| crystal | space group | system | method | remark | ionization potential [eV] | experiment |
|---|---|---|---|---|---|---|
| Pb3SSeTe | I4mm | (100) surface, 8.7 Å film | HSE06@PBE | - | 4.91 | - |
| rhombohedral GaInPAs | R3m, no. 160 | (11-20)-oriented surface, t_film = 4.0 Å | HSE06 | - | 5.76 | - |
| Hf2SSe2Te | - | freestanding sheet | HSEsol | - | 5.49 | - |
| monoclinic RbGeCl3 | P2_1/m, no. 11 | (100)-oriented surface, t_film = 5.5 Å | PBE+D3(BJ) | - | 6.22 | - |
| rhombohedral AlYO3 | R-3c, no. 167 | (11-20)-oriented surface, t_film = 7.9 Å | PBEsol | - | 6.50 | - |
| BeTe | F-43m | (110) surface, 7.9 Å film | LDA | - | 5.57 | - |
| alpha-GeTe | R3m | (11-20) surface, 8.3 Å film | PBEsol | - | 4.63 | - |
| Sn2GeS2Se4 | - | neutral S vacancy (next to 2 Ge and 1 Sn) in a sheet, cell size N_atoms = 27 | r2SCAN | doubtful | 5.56 | - |
| cubic CdTe | F-43m, no. 216 | (110)-oriented surface, t_film = 11.4 Å | revPBE | - | 5.13 | ionisation energy = 5.8 eV ((110) face) |
| ScAlN2 | P-6m2 | (11-20) surface, 7.0 Å film | LDA | - | 3.67 | - |
| rutile GeO2 | P4_2/mnm, no. 136 | (110)-oriented surface, t_film = 9.4 Å | revPBE+D3 | - | 7.45 | - |
| GaBSb2 | R3m | (11-20) surface, 6.1 Å film | PBE | - | 4.03 | - |
| Li6SbAs | R-3m | (10-10) surface, 3.9 Å film | PBEsol | - | 2.45 | - |
| orthorhombic Cs2Se | Pnma, no. 62 | (001)-oriented surface, t_film = 21.4 Å | PBEsol | - | 2.91 | - |
| trigonal ordered In0.5Ga0.5P | P3m1, no. 156 | (11-20)-oriented surface, t_film = 8.1 Å | revPBE | - | 5.38 | - |
| wulfenite (MoPbO4) | I4_1/a, no. 88 | (001)-oriented surface, t_film = 6.0 Å | PBE | - | 6.88 | - |
| SnGeSeTe | P21/m | sheet, 1 layer | LDA | doubtful | 4.45 | - |
| hexagonal GeC | P-6m2, no. 187 | freestanding sheet, 3L | rev-vdW-DF2 | - | 5.10 | - |
| Sc5InN6 | C2/m | (100) surface, 9.5 Å film | PBEsol | - | 3.55 | - |
| alpha-quartz SiO2 | P3_221, no. 154 | (0001)-oriented surface, t_film = 7.3 Å | HSE06@PBE | - | 9.80 | SiO2 (amorphous): ionisation energy = 9.4 eV |
| monoclinic ordered GaSe0.5S0.5 | C2/m, no. 12 | freestanding sheet, 1L nanosheet | HSE06@PBE | - | 6.55 | - |
| monoclinic In3Se2S | Cm, no. 8 | freestanding sheet, 2L | optB88-vdW | doubtful | 6.00 | - |
| trigonal ordered Cd0.5Hg0.5Te | P3m1, no. 156 | (11-20)-oriented surface, t_film = 6.9 Å | PBEsol | - | 5.30 | - |
| rhombohedral TaLi2SbO6 | R-3, no. 148 | (11-20)-oriented surface, t_film = 5.2 Å | PW91 | - | 6.60 | - |
| BiSb3Te6 | - | sheet | SCAN | - | 5.13 | - |
| monoclinic AgKSb2S4 | C2, no. 5 | (100)-oriented surface, t_film = 17.1 Å | PBEsol | - | 4.91 | - |
| SnSiGe2 | C2/m | (100) surface, 13.7 Å film, hydrogen-capped | PBE | - | 4.33 | - |
| rhombohedral MgGeN2 | R3m, no. 160 | (11-20)-oriented surface, t_film = 9.6 Å | HSE06@PBE | - | 5.76 | - |
| monoclinic Sn3S2Se4 | Cm, no. 8 | freestanding sheet, 2L | HSE06@PBE | doubtful | 6.32 | - |
| trigonal ordered In0.5Al0.5Sb | P3m1, no. 156 | (11-20)-oriented surface, t_film = 4.5 Å | LDA | - | 5.36 | - |
| zinc-blende HfC | - | (110)-oriented surface, t_film = 14.1 Å | HSE06@PBE | - | 3.52 | - |
| tetragonal ordered Zr0.5Ti0.5O2 | I-4m2, no. 119 | (100)-oriented surface, t_film = 3.9 Å | PBE | - | 7.19 | - |